DFT results

Q: What does LDA give for ζ′-Au5Sn (+1.6% biaxial strain in the (10-10) plane)?
A: The DOS near EF (about ±0.2 eV) is 0.257 states/eV per atom and the direction-averaged in-plane stress σip (positive for tension) is 3.090 GPa.

Q: What does PET-OMat-S (machine-learned potential) give for Mn2FeCuSb2 (R3m)?
A: The frequency of the lowest Γ-point optical mode (negative values denote imaginary frequencies) is 75.57 1/cm.

Q: What does SevenNet-l3i5 (machine-learned potential) give for CeGa3Pt (I-4m2)?
A: The cell volume per atom is 19.3 A^3/atom.

Q: What does PET-OMAD-S (machine-learned potential) give for Pd (Fm-3m) (+1% uniaxial strain along [111])?
A: The energy difference ΔE with respect to the unstrained lattice is 0.804 meV/atom and the σ (uniaxial, tension positive) is 1.724 GPa.

Measurements on AuLiS (Fddd) find a volume of 18.69 Å³/atom (153 K, diffraction).
Q: What does PET-OMat-S+D3(BJ) (machine-learned potential) give for AuLiS (Fddd)?
A: The cell volume per atom is 18.0 A^3/atom.

Task: estimate the rVV10 result for PdRh (P4/mmm).
Answer: DOS near EF (about ±0.2 eV) 1.759 states/eV per atom and average electron speed at the Fermi level 3.579 10⁵ m/s

Task: estimate the r2SCAN result for CsCl-type LiPd (Pm-3m) (+1% biaxial strain in the (001) plane).
Answer: frequency of the lowest Γ-point optical mode (negative values denote imaginary frequencies) 373.2 1/cm

Task: estimate the PBEsol result for Al3O6Ti (R3) (+2.25% biaxial strain in the (0001) plane).
Answer: magnetic moment per atom 0.10 μB per atom

Task: estimate the PET-OMAD-S (machine-learned potential) result for rocksalt indium nitride.
Answer: modulus of rigidity (Hill average) 99.70 GPa, modulus of elasticity (Hill average) 250.7 GPa, elastic modulus C11 270.5 GPa, elastic modulus C12 122.7 GPa, elastic modulus C44 121.8 GPa and Poisson's ratio from the Hill-averaged bulk and shear moduli 0.257

Task: estimate the PBEsol result for MoN2Ti (P-6m2).
Answer: cell volume per atom 9.7 A^3/atom

Task: estimate the PBE result for BaCaHf2O6 (Pmm2).
Answer: modulus of rigidity (Hill average) 75.17 GPa, modulus of elasticity (Hill average) 192.2 GPa, Poisson's ratio from the Hill-averaged bulk and shear moduli 0.278, polycrystalline P-wave velocity 5.801 km/s and shear sound speed (polycrystalline) 3.216 km/s

Measurements on NiSe (P63/mmc) at ambient pressure find a volume of 15.55 Å³/atom (diffraction).
Task: estimate the SCAN result for hexagonal nickel selenide (at 7.5 GPa).
Answer: cell volume per atom 14.2 A^3/atom